B3 AlAs: theory against experiment

Longitudinal speed of sound. Calculations give 6.06 km/s with r²SCAN, from the elastic constants, 5.87 km/s with DFT (LDA), 5.84 km/s with optB88-vdW, 5.815 km/s with DFT (PBEsol), 5.863 km/s with TPSS, 5.94 km/s with OFR2, 5.81 km/s with vdW-DF3-opt2, 5.853 km/s with PBE+D3(BJ), 6.07 km/s with DFT (r2SCAN), 5.79 km/s with DFT (PBE), 5.83 km/s with revTPSS, 5.82 km/s with BEEF-vdW, 5.81 km/s with AM05 and 5.668 km/s with SevenNet-0 (machine-learned potential). In the lab it is 5.7 km/s (approximate, derived from GaAs/AlAs superlattice line frequencies with elastic model, along growth axis, Raman folded acoustic phonons).

Electron mass. Calculations give 0.308 m_e with WC, 0.328 m_e with RPBE, 0.309 m_e with DFT (PBEsol), 0.318 m_e with revPBE, 0.314 m_e with DFT (r2SCAN), 0.432 m_e with RPBE+D3(BJ), 0.315 m_e with PBE+D3(BJ), 0.324 m_e with DFT (PBE), 0.32 m_e with MS2, 0.319 m_e with PBE+D3, 0.303 m_e with PBEsol+D3, 0.315 m_e with AM05, 0.312 m_e with DFT (LDA) and 0.359 m_e with mBJ. Experiment gives 0.71 m_e (low temperature), 0.35 m_e (density-of-states, approximate) and 0.34 m_e (300 K, density-of-states, per valley).

LO phonon. Calculations give 395 cm⁻¹ with DFT (LDA), 403 cm⁻¹ with revPBE+D3, 404 cm⁻¹ with PBE0, 399 cm⁻¹ with DFT (r2SCAN), 389 cm⁻¹ with DFT (PBEsol), 370 cm⁻¹ with BLYP, 403 cm⁻¹ with r²SCAN+D4, 381 cm⁻¹ with DFT (PBE), 402 cm⁻¹ with hybrid DFT (HSE06), 401 cm⁻¹ with r²SCAN+rVV10, 376 cm⁻¹ with RPBE, 394 cm⁻¹ with PBE+D3, 404 cm⁻¹ with r²SCAN+D3 and 404 cm⁻¹ with r²SCANh. Experiment gives 402 cm⁻¹ (zincblende) and 12.1 THz, or 404 cm⁻¹ (cubic).

C12. Calculations give 46.9 GPa with rVV10, 71.03 GPa with MACE-MPA-0 (machine-learned potential), 54.48 GPa with PBE+D3(BJ), 57.09 GPa with DFT (LDA), 54.55 GPa with DFT (PBEsol), 56.8 GPa with MS2, 56.2 GPa with OFR2, 55.1 GPa with hybrid DFT (HSE06), 52.6 GPa with revTPSS, 52.13 GPa with SevenNet-0 (machine-learned potential), 55.8 GPa with PBE0, 49.04 GPa with DFT (PBE), 55.98 GPa with DFT (r2SCAN) and 58.5 GPa with r²SCAN+D3(BJ). In the lab it is 57 GPa and 57.2 GPa (zinc blende, 300 K).

Thermal expansion at 300 K. Calculations give 3.91 10⁻⁶/K with PET-OMAD-S (machine-learned potential), 4.3 10⁻⁶/K with r²SCAN+rVV10, 4 10⁻⁶/K with a learned potential, quasi-harmonic to first order, on a structure that the potential relaxed and DFT didn't, 3.761 10⁻⁶/K with DFT (LDA), 3.894 10⁻⁶/K with DFT (PBEsol), 4.5 10⁻⁶/K with DFT (r2SCAN), 4.2 10⁻⁶/K with r²SCAN+rVV10, quasi-harmonic to first order, 4 10⁻⁶/K with first-order quasi-harmonic phonons in HSE06 (with r²SCAN's k-mesh correction), 4.5 10⁻⁶/K with r²SCAN, quasi-harmonic to first order, 4.1 10⁻⁶/K with fully quasi-harmonic phonons in HSE06 (with r²SCAN's k-mesh correction) and 4.754 10⁻⁶/K with DFT (PBE). Experiment gives 4.28 10⁻⁶/K (300 K, handbook value) and 5.2 10⁻⁶/K (300 K).

Debye temperature. Calculations give 381 K with RPBE, 364.1 K with MACE-MPA-0 (machine-learned potential), 405 K with hybrid DFT (HSE06), 385.9 K with RPBE+D3, 381.1 K with DFT (PBEsol), 385.7 K with PW91, 381.6 K with PET-OMat-S+D3(BJ) (machine-learned potential), 406 K with PBE0, 406 K with DFT (r2SCAN), 387.6 K with DFT (LDA), 382 K with revPBE+D3, 362.7 K with MACE-MPA-0+D3(BJ) (machine-learned potential), 417 K with LAK and 384 K with DFT (PBE). Experiment gives 416 K (single crystal), 417 K (sphalerite) and 400 K (sphalerite).